Computed values

- Ge2 Si2 Ti1 V1 (F222, no. 22): DFT (PBEsol) ΔE_f -0.47 eV/atom
- NbWSn2S8 (niobium tungsten tin sulfide) (Cm, no. 8): PBE+D3(BJ) distance from tungsten to the closest atom in its first coordination shell 2.352 Å, d_max from W to its first coordination shell 2.445 Å
- B3 AlP, +1% (001) biaxial strain: GW (G₀W₀@PBE) computed E_g (direct) 4.047 eV; vs measured: unstrained AlP (F-43m): smallest direct gap 3.62 eV
- ordered TiSe0.5S0.5 (Imm2, no. 44): DFT (PBEsol) (remark: doubtful) N(E) within ~0.2 eV of E_F 0.211 states/eV per atom
- SnSiSSe3 (P3m1): DFT (PBE) average electron effective mass 0.38 m_e
- Ca1 Hf1 O2 S1 (P4/mmm, no. 123), at p = 9 GPa: AM05 computed E_g (direct) 2.669 eV
- InTe (indium telluride) (P-6m2, no. 187): revPBE+D3 average volume per atom 36.4 Å3/atom; vs measured: InTe (Fm-3m): volume 29.22 Å³/atom (diffraction)
- Ca-Sn-Pb compound CaSnPb2 (P4/mmm, no. 123): PET-OMAD-S (machine-learned potential) ΔE_f -0.39 eV/atom